DFT-r2SCAN run on V6CoSi (#200) finished: elastic shear modulus = 102 GPa, tensile modulus = 263 GPa
DFT-r2SCAN run on Zr2Cu (#140) finished: elastic shear modulus = 10 GPa, tensile modulus = 28 GPa
DFT-r2SCAN run on FeNiPt2 (#123) finished: elastic shear modulus = 104 GPa, tensile modulus = 271 GPa
DFT-r2SCAN run on La2Rh2Au (#127) finished: elastic shear modulus = 21 GPa, tensile modulus = 59 GPa
r²SCAN+rVV10 run on NaNi2In9 (#191) finished: elastic shear modulus = 25 GPa, tensile modulus = 66 GPa
DFT-r2SCAN run on Ni2Pt3 (I4/mmm) finished: elastic shear modulus = 99 GPa, tensile modulus = 261 GPa
DFT-r2SCAN run on La3Ni2B2N3 (I4/mmm) finished: elastic shear modulus = 72 GPa, tensile modulus = 187 GPa
DFT-r2SCAN run on Lu3InO (Pm-3m) finished: elastic shear modulus = 47 GPa, tensile modulus = 121 GPa
DFT-r2SCAN run on MgCN2 (#122) finished: elastic shear modulus = 17 GPa, tensile modulus = 48 GPa
DFT-r2SCAN run on Ba24TiMo7O48 (#1) finished: elastic shear modulus = 38 GPa, tensile modulus = 100 GPa
DFT-r2SCAN run on Y2Ni12As7 (P-6) finished: elastic shear modulus = 54 GPa, tensile modulus = 144 GPa
r²SCAN+rVV10 run on ScInSe3 (#160) finished: elastic shear modulus = 20 GPa, tensile modulus = 50 GPa
DFT-r2SCAN run on monoclinic LaCu6 finished: elastic shear modulus = 30 GPa, tensile modulus = 82 GPa
DFT-r2SCAN run on ZrTa2B4 (Immm) finished: elastic shear modulus = 230 GPa, tensile modulus = 540 GPa
DFT-r2SCAN run on Ni3O2(BO3) (#55) finished: elastic shear modulus = 76 GPa, tensile modulus = 204 GPa
DFT-r2SCAN run on AlB2-type CaGa2 finished: elastic shear modulus = 34 GPa, tensile modulus = 84 GPa
r²SCAN+U run on Sr15Cu8Ir8SbO48 (#1) finished: elastic shear modulus = 52 GPa, tensile modulus = 138 GPa
DFT-r2SCAN run on Ni2PtGa (P4/mmm) finished: elastic shear modulus = 91 GPa, tensile modulus = 239 GPa
r²SCAN+rVV10 run on AuGa15Se40 (#1) finished: elastic shear modulus = 13 GPa, tensile modulus = 32 GPa
DFT-r2SCAN run on Sr3Ga2As4 (#15) finished: elastic shear modulus = 28 GPa, tensile modulus = 70 GPa
DFT-PBEsol run on Sc4TiN5 (#71) finished: elastic shear modulus = 179 GPa, tensile modulus = 426 GPa
r²SCAN+rVV10 run on TaTeS (#11) finished: elastic shear modulus = 22 GPa, tensile modulus = 57 GPa
DFT-r2SCAN run on YGe64 (#215) finished: elastic shear modulus = 34 GPa, tensile modulus = 86 GPa
DFT-PBEsol run on Zr3Si (#86) finished: elastic shear modulus = 57 GPa, tensile modulus = 148 GPa
r²SCAN+U run on MoP2O7 (#5) finished: elastic shear modulus = 50 GPa, tensile modulus = 134 GPa
r²SCAN+U run on V8O15 (#2) finished: elastic shear modulus = 102 GPa, tensile modulus = 263 GPa
DFT-r2SCAN run on YGa (#221) finished: elastic shear modulus = 35 GPa, tensile modulus = 90 GPa
DFT-r2SCAN run on TiMo3 (#71) finished: elastic shear modulus = 86 GPa, tensile modulus = 230 GPa
r²SCAN+rVV10 run on Si2Se (#13) finished: elastic shear modulus = 25 GPa, tensile modulus = 63 GPa
DFT-r2SCAN run on Sc2MoO6 (#150) finished: elastic shear modulus = 71 GPa, tensile modulus = 186 GPa
r²SCAN+rVV10 run on Ti3AlC (#221) finished: elastic shear modulus = 110 GPa, tensile modulus = 271 GPa [lab value: shear modulus = 83.4 GPa (powder), Young's modulus = 208.9 GPa (powder)]
DFT-r2SCAN run on Cu2Te2Se (P-1) finished: elastic shear modulus = 17 GPa, tensile modulus = 44 GPa